Experiment gives IrW (Pmma) a volume of 14.78 Å³/atom (diffraction). HSE12+SOC predicts that B19 IrW has a volume per atom of 14.7 Å^3/atom.

DFT (LDA) gives CuSeTl (No. 129) a volume per atom of 20.6 Å^3/atom.

hybrid DFT (HSE06) gives Mn2AlPd9 (P-3m1) a volume per atom of 14.9 Å^3/atom.

hybrid DFT (HSE06) predicts that BaAlAs2O8 (P-3m1) has a volume per atom of 14.9 Å^3/atom.

SevenNet-0 (machine-learned potential) predicts that AsCaCdH (No. 186) has a volume per atom of 20.5 Å^3/atom.

DFT-PBEsol gives Al4Sb3Se (No. 25) a volume per atom of 22.2 Å^3/atom.

Experimentally, NOTa (C2/m) has a volume of 13.51 Å³/atom (diffraction). MACE-MPA-0 (machine-learned potential) gives NOTa (No. 12) a volume per atom of 13.9 Å^3/atom.

MACE-MPA-0 (machine-learned potential) predicts that Ca2MgO3 (No. 71) has a volume per atom of 12.7 Å^3/atom.

DFT-PBEsol gives Os2SnTi (No. 225) a volume per atom of 15.4 Å^3/atom.

DFT-PBEsol gives CLiSc (No. 216) (under uniaxial strain of -2% in the [111] direction) a volume per atom of 12.1 Å^3/atom.

DFT-PBEsol predicts that Ni5Si (No. 65) has a volume per atom of 10.4 Å^3/atom.

DFT (r2SCAN) gives F6MoSr (No. 149) a volume per atom of 16.8 Å^3/atom.

rVV10 gives At2Cd (No. 164) a volume per atom of 39.5 Å^3/atom.

hybrid DFT (HSE06) predicts that Ag2GeLaSi (No. 107) has a volume per atom of 20.3 Å^3/atom.

Measurements on unstrained Ge (Fd-3m) find a volume of 22.64 Å³/atom (298 K, diffraction). DFT (LDA) predicts that 4H-Ge (under uniaxial strain of -0.8% in the [11-20] direction) has a volume per atom of 22.5 Å^3/atom.

hybrid DFT (HSE06) gives BeHg3Te4 (P-43m) a volume per atom of 31.6 Å^3/atom.